We ran optB86b-vdW on CsLiO in R-3m and found that its magnetic moment per atom is 0.00 μB/atom.

We ran r2SCAN meta-GGA on the (1 0 1) Al₅Fe₂Hf₂Ir₃Os₅Ta₂Zr surface in C2, #5 (no spin) and found that its surface energy is 3.05 J m⁻².

When CdLaLiO₆Te in Pc, #7 is calculated with HSEsol, the magnetic moment per atom is 0.00 μB/atom.

We ran evGW0 from r2SCAN on Li3BN2 in P42/mnm and found that its lowest direct quasiparticle bandgap at the evGW₀ level is 6.46 eV.

When H₂NaO₄Sb in C2/m, #12 is calculated with r2SCAN+rVV10, the magnetic moment per atom is 0.00 μB/atom.

We ran HSE06 hybrid DFT on F₃H₃Hg₂O₂ in P2₁, #4 and found that its calculated electronic band gap is 3.01 eV.

When Ba₂Pd in P-3m1, #164 is calculated with r2SCAN meta-GGA, the calculated electronic band gap is 0.00 eV.

When Co₂GeNSr in Cmcm, #63 is calculated with r2SCAN meta-GGA, the formation energy from the elements is -0.41 eV/atom.

When Ba₃₅O₃₆Zn in Cm, #8 is calculated with r2SCAN0, the magnetic moment per atom is 0.00 μB/atom.

We ran r2SCAN meta-GGA on FeMnNb₂RuSi in P2₁/m, #11 and found that its atomic volume is 14.1 Å³/atom.

When the (2 1 1) BaP₄Rh₂ surface in I4/mmm, #139 is calculated with r2SCAN meta-GGA, the surface energy is 0.72 J m⁻².

When HfLu₇O₄₈SbW₁₁ in P1, #1 is calculated with r2SCAN meta-GGA, the mass per unit volume is 8.23 g/cm³, the energy relative to competing phases is 19 meV/atom and the atomisation energy per atom is 6.64 eV/atom.

When Ir₁₅La₁₆O₄₈Tb in P1, #1 is calculated with r2SCANh (remark: 4f moments left out), the magnetic moment per atom is 0.00 μB/atom.

When a neutral vacancy on the Cd sublattice (VCd) in Cd₃Cs₂S₄ in Ibam, #72 (Cd-rich) is calculated with r2SCAN+rVV10, the formation energy E_f is 3.05 eV.

We ran vdW-DF-cx on ClSeTa in C2/m, #12 and found that its exfoliation energy normalised by in-plane area is 18.8 meV Å⁻².

We ran HSE06 hybrid DFT on monoclinic Cu₂S₃Si in Cc, #9 and found that its calculated electronic band gap is 2.51 eV. When Cu2S3Si (Cc) is measured, the band gap is 2.56 eV (powder).